Calculated properties

[our DFT code (PBEsol)] SiO2: α-quartz with 1 C and 2 H added, in charge state +2, structure ae474f: relative energy (starting structure = 0) = -0.28 eV
[DFT (r2SCAN)] Li2CsH3 (#63): cell volume per atom = 18.3 Å³/atom
[r²SCAN+rVV10] beta-copper tetraiodomercurate: E_form = -0.25 eV atom⁻¹
[VASP (PBEsol with hybrid band edges)] SnSe, doped with 10^18 cm⁻³ Na, grown at 340 °C with anion share 1 (remark: an upper limit): common logarithm of the compensating charge per cubic centimetre = 12
[DFT (r2SCAN)] spinel CdIn2O4 (Fd-3m): cell volume per atom = 13.9 Å³/atom [experiment: volume = 13.75 Å³/atom (diffraction)]
[DFT (r2SCAN)] Cr2Li2CO2 (#166): density = 4.46 g/cm³, ΔE vs. competing phases = 90 meV/atom, cohesive energy Ec = 4.75 eV atom⁻¹
[VASP (PBEsol with hybrid band edges)] 4H polytype of SiC containing 10^18.3 Al dopant atoms/cm³ after 2200 °C growth in a 10^−1 bar hydrogen ambient with anion share 1 followed by annealing at 1200 °C (remark: hydrogen from H2 or its compound with the anion, whichever gives it the lower chemical potential): log₁₀ of the hole density in cm⁻³ = 16.07, common logarithm of the compensating charge per cubic centimetre = 15.12, log10 of the solid solubility limit in atoms/cm³ = 20.36, thermodynamic supersaturation = -1.58 eV
[DFT (r2SCAN)] rhodium(III) fluoride (#167): E_form = -1.81 eV atom⁻¹ [experiment: formation enthalpy = -143.6 kcal/mol (298 K)]
[DFT (r2SCAN)] B2 AuZn (Pm-3m): cell volume per atom = 15.6 Å³/atom [experiment: volume = 15.58 Å³/atom (diffraction)]
[r²SCAN+rVV10] AgPo2I (P21/c): magnetization M = 0.00 μ_B/atom
[DFT (r2SCAN)] IGZO (#160): incompressibility = 181 GPa
[our DFT code (PBEsol)] Si: silicon with 1 C, 1 P and 1 H added, and 1 Si removed, in charge state +2, structure 597d4f: relative energy (starting structure = 0) = 0.02 eV
[our DFT code (r²SCAN)] Ge grown at 900 °C and doped with Ga to 10^19.9 cm⁻³ (remark: in holes, at the solubility limit): log10 doping limit (cm⁻³) = 20.94
[DFT (PBE)] Pd2CsSi2 (#139): cell volume per atom = 25.7 Å³/atom
[DFT (r2SCAN)] orthorhombic tricopper germanide: cell volume per atom = 12.4 Å³/atom
[DFT (r2SCAN)] Pt3Co (#221): cell volume per atom = 14.5 Å³/atom [experiment: volume = 14.06 Å³/atom (diffraction)]
[DFT (r2SCAN)] Dy2TeO6 (#150) (remark: 4f moments left out): magnetization M = 0.00 μ_B/atom
[G₀W₀@r²SCAN] zinc orthogermanate (#122), start: r²SCAN: smallest direct energy gap from single-shot GW with r²SCAN orbitals and eigenvalues = 4.51 eV, direct QP gap minus fundamental QP gap (G_0W_0 from r2SCAN) = 0.05 eV [experiment: Zn2GeO4 (R-3): band gap = 4.68 eV]
[HSE06+D3] zirconium(II) chloride (#166): magnetization M = 0.00 μ_B/atom
[hybrid DFT (HSE06)] half-Heusler titanium cobalt antimonide: theoretical minimum vertical gap between the valence and conduction bands = 2.42 eV
[HSE06+D3] AlGaSe2 (#160): magnetization M = 0.00 μ_B/atom
[r²SCAN+rVV10] ZrTl2B6O12 (#148): cell volume per atom = 12.3 Å³/atom
[DFT (r2SCAN)] Cu3VSe4 (P-43m): density = 5.32 g/cm³, ΔE vs. competing phases = -126 meV/atom, cohesive energy Ec = 3.88 eV atom⁻¹
[DFT (r2SCAN)] potassium bismuthate (#201), neutral O vacancy (V_O): total magnetic moment change ΔM upon vacancy formation = 0.00 μB